First-principles data

| Formula | Space group | Case | Theory | Result | measured |
|---|---|---|---|---|---|
| TiMoC | R3m | - | SevenNet-l3i5 (machine-learned potential) | lowest ω_opt(Γ) (< 0 if imaginary) 206.4 1/cm | - |
| cubic perovskite CsHgF₃ | Pm3̄m | - | HSE06@PBE | calculated band gap 2.52 eV | - |
| AlB2-type NbB2 | P6/mmm | - | PBEsol | lowest ω_opt(Γ) (< 0 if imaginary) 433.3 1/cm; e-ph resistivity at 300 K (I ∥ ab) 8.634 uOhm cm; phonon-limited resistivity along the c axis at 300 K 8.391 uOhm cm; total EPC strength λ 0.686; conduction-electron mean free path at 300 K 7.689 nm | resistivity = 32 μΩ cm (300 K), resistivity = 32 μΩ cm (hexagonal), electron–phonon coupling constant = 0.36 (polycrystal, by McMillan's formula, McMillan formula from calorimetric Tc and Debye temperature) |
| delta-TiN | - | +2.4% [111] uniaxial strain, lateral dimensions fixed | r2SCAN | calculated band gap 0.00 eV | unstrained TiN (rock-salt (B1), Fm-3m): band gap = 0 eV (a metal, no gap) |